First-principles data

DFT (PBEsol) gives anatase-type ZrO2(001) surface (13.5 Å thin film) an ionization potential of 6.0 eV. HSE06@PBE gives the (100) surface of Al3P2As (Imm2) (3.9 Å film) an ionization potential of 6.4 eV. As measured, HgSe (F-43m) has an ionisation energy of 5.8 eV (photoelectric threshold). DFT (PBEsol) gives the (110) surface of zinc-blende HgSe (F-43m) (11.1 Å film) an ionization potential of 5.3 eV. When ZrSe2 (P-3m1) is measured, the ionisation energy is 6.12 eV (single crystal, (001) face, photoemission). DFT (PBE) predicts that a sheet of ZrSe2 (#194) (layer count 2) has an ionization potential of 6.0 eV. DFT (PBE) gives a (10-10) film of GaSb (thickness ~11 Å, As replacing the outermost Sb atoms) an ionization potential of 4.8 eV. PBE+D3(BJ) gives beta-Li2SO4(100) surface (8.1 Å thin film) an ionization potential of 7.2 eV. DFT-LDA gives a sheet of SnSi3S4Se4 (remark: doubtful) an ionization potential of 6.1 eV. TPSS predicts that a sheet of Hf2Se3S has an ionization potential of 5.7 eV. DFT (PBE) gives the (11-20) surface of In3Al2P5 (R3m) (6.1 Å film) an ionization potential of 5.4 eV. Experiment gives SnO2 (P42/mnm) an ionisation energy of 8.6 eV. DFT (PBE) gives SnO2(0001) surface (#154) (10.4 Å thin film) an ionization potential of 7.2 eV. DFT (PBE) predicts that a (001) film of GeO2 (thickness ~7 Å, Ti replacing the outermost Ge atoms) has an ionization potential of 5.4 eV. DFT (PBEsol) gives the (100) surface of RbAlO2 (Pna21) (8.5 Å film) an ionization potential of 2.8 eV. DFT-LDA gives a sheet of BiAsSe2Te (#160) (layer count 3) (remark: doubtful) an ionization potential of 5.7 eV. HSE06@PBE predicts that GeSiO4(001) surface (#113) (5.6 Å thin film) has an ionization potential of 9.5 eV. hybrid DFT (HSE06) predicts that a (11-20) film of Ga2PSb (approx. thickness: 8 Å, orientation: {110} (parent cubic basis), substitution: As for outermost Sb) has an ionization potential of 5.4 eV. DFT (PBE) gives a sheet of Sn2SSe an ionization potential of 4.0 eV.